- Rb2KInF6 (space group Fm-3m, No. 225), +3.6% biaxial strain in (001), no Poisson relaxation: DFT-PBEsol m_h* (harmonic average over directions) 2.400 mₑ, strain energy 10.47 meV atom⁻¹, mean in-plane stress σ_∥ (positive = tensile) 2.580 GPa
- theta-Al2Cu (space group I4/mcm, No. 140): PET-MAD-S 1.6 (machine-learned potential) average volume per atom 14.5 Å³ per atom [lab value: volume = 14.96 Å³/atom (diffraction)]
- HfZr3O8 (space group Pmm2): DFT-PBE heat of formation -3.39 eV/atom
- LiNbO3-type MgSnO3, -1% [0001] uniaxial strain: DFT-PBE (remark: doubtful) lowest optical-branch frequency at the BZ center (negative for an imaginary mode) 180.3 cm^-1
- cubic perovskite CsCdF3 (space group Pm-3m, No. 221), (001)-plane biaxial strain: -2%: HSE06@PBE calculated bandgap energy 5.28 eV
- CoAg2Cu2 (space group R3m, No. 160): DFT-PBEsol magnetization M 0.32 μB/atom
- IrPtSi2 (space group Pmn21, No. 31), +0.5% [100] uniaxial strain: DFT-r2SCAN mean density of states in a window of roughly ±0.2 eV centred on E_F 0.123 states/eV per atom, strain energy 0.268 meV atom⁻¹, σ_uniaxial (tensile > 0) 1.183 GPa
- stannite-type Cu2ZnGeSe4: MACE-MPA-0 (machine-learned potential) average volume per atom 22.6 Å³ per atom [lab value: volume = 21.73 Å³/atom (diffraction)]